Simulation summary

PdNa2C4 [C2/m, #12] by DFT-HSE06 (remark: without LO-TO splitting) => highest optical phonon frequency at Γ 2050 cm⁻¹
AlCu4Si [P2_1/m, #11], (10-2) surface by DFT-r2SCAN => surface energy per unit area 1.25 J m⁻²
LaOSe [I41/acd] by DFT-r2SCAN => ρ 6.16 g/cm³, decomposition energy ΔE_d (compound minus competing phases) 29 meV per atom, atomization energy per atom 5.94 eV atom⁻¹
sodium zinc antimonide [Pbca, #61] by G0W0 with spin-orbit coupling => theoretical band gap E_g 0.74 eV
antiferroelectric orthorhombic sodium niobium oxide [Pbcm, #57] by DFT-r2SCAN => r2SCAN electronic dielectric constant 4.93
ZnBe4C5N10 [C2, #5] by r2SCANh => low-frequency dielectric constant 6.5
Tl4SnTe3 [I4/mcm], temperature: 600, bands: hse06, doping: 21 by Boltzmann transport in two models of scattering (r2SCAN's bands fitted to HSE06's, with spin-orbit coupling) => two-signed Seebeck coefficient at 600 K -31 μV/K
TlCuO [P21/c] by r2SCAN+U => volume per atom 19.0 Å3/atom
CeN [P63mc] by DFT-r2SCAN => bulk modulus B 78 GPa [lab value: CeN (Fm-3m): bulk modulus 156 GPa (with its pressure derivative fixed at 4, at room temperature, by x-ray diffraction under pressure, on a powder)]
Ti3CrCu3HoO12 [P1, #1] by r2SCAN+U => ρ 5.73 g/cm³, decomposition energy ΔE_d (compound minus competing phases) 77 meV per atom
Nb4Ba5O15 [P-3m1, #164] by Meep, on r2SCAN with the gap of HSE06 => wire-grid extinction ratio (ER) at λ = 193 nm 37.6 dB, pass-axis transmittance of the wire grid at 193 nm 21 %
Mo7Sc2C9 [P-6m2, #187] by DFT-r2SCAN => bulk modulus B 310 GPa
InAl2BiSb2 [I-4m2] by r2SCAN+rVV10 => bulk modulus B 50 GPa
SnRhMgSc [F-43m, #216], gap: HSE06, wavelength: 365, period: 100, width: 30, height: 150 by Meep, on PBEsol with the gap of HSE06 => wire-grid extinction ratio (ER) at λ = 365 nm 55.0 dB, pass-axis transmittance of the wire grid at 365 nm 57 %
Zr2Nb2Zn [I4/mmm] by DFT-PBEsol => bulk modulus B 130 GPa
BiCuS2 [Pnma] by HSE06+D3 => enthalpy of formation -0.36 eV atom⁻¹ [lab value: formation enthalpy -138.2 kJ/mol, or -0.3581 eV/atom (298 K, EMF)]